Simulation summary

Crystal  Space group  Case  Theory  Remark  Volume [Å³/atom]  observed
epsilon-FeSi  P213  -1.5% uniaxial strain parallel to [110]  HSE06 hybrid DFT  -  10.4  -
SiSe2  P63/mmc  -  r2SCAN+D3(BJ)  doubtful: it relaxed to a cell whose proportions differ from the given one's by over 8%  21.0  SiSe2 (Ibam): volume 28.28 Å³/atom (diffraction)
ordered Hg0.5Zn0.5Se  Cm  -1.5% uniaxial strain parallel to [11-20]  HSE06 hybrid DFT  -  26.1  -
ordered Zr2In0.5Ga0.5  C2/m  -  DFT (PBEsol)  -  20.7  -
C10H9N3  P-1  at 2 GPa  HSE06+D3  -  8.8  C10H9N3 (P-1) at ambient pressure: volume 10.40 Å³/atom (200 K, diffraction)
ordered BaIn0.5Al0.5  R3m  -  r2SCAN meta-GGA  -  45.0  -
Fe3B  Pnma  -  HSE06 hybrid DFT  doubtful  10.3  -
tetragonal InTe  I4/mcm  (100) plane strained biaxially by -0.8%  r2SCAN meta-GGA  -  33.0  unstrained InTe (Fm-3m): volume 29.22 Å³/atom (diffraction)
C2H12Ga2N2  P21/c  -  r2SCAN+D3(BJ)  -  9.4  -
Cd7BeS6Se2  P3m1  (11-20) plane strained biaxially by -2%  HSE06 hybrid DFT  -  24.5  -
Co4PtRh3  R3m  -  MACE-MPA-0 (machine-learned potential)  -  13.1  -
In3NAsSb  Cm  ordered, space group Cm, 67% unlike pairs  DFT (PBEsol)  -  24.9  -
Li2MgSiS4  I-4  (001) plane strained biaxially by -1%  DFT (PBEsol)  -  19.9  -
HfZrGa2  C2  -4.5% biaxial strain in the (100) plane  r2SCAN meta-GGA  -  17.6  -
Bi2O3  P63mc  -  DFT (PBEsol)  -  14.9  Bi2O3 (P-421c): volume 16.88 Å³/atom (diffraction)
TaCo5  C2/m  -  PET-OMat-S (machine-learned potential)  -  11.8  -
CoNiAl12  P-1  -  r2SCAN meta-GGA  -  15.0  -
TaZn3  I4/mmm  -  r2SCAN meta-GGA  -  14.9  -
Mg2Pb5S5Se2  R3m  -  PET-OMAD-S (machine-learned potential)  -  24.0  -
Ga2STe2  Imm2  -  HSE06 hybrid DFT  -  29.4  -
WN  I41md  -  HISS+SOC  -  9.9  WN (P-6m2): volume 10.23 Å³/atom (diffraction)
HfPt2NiGe2  P-4m2  -  DFT (PBEsol)  -  16.0  -
RuCo2AlC  P4/mmm  -  DFT-LDA  doubtful  10.6  -
ordered RbKZnSi0.5Ge0.5  Cm  ordered, space group Cm, 67% unlike pairs  PET-MAD-S 1.6 (machine-learned potential)  -  32.7  -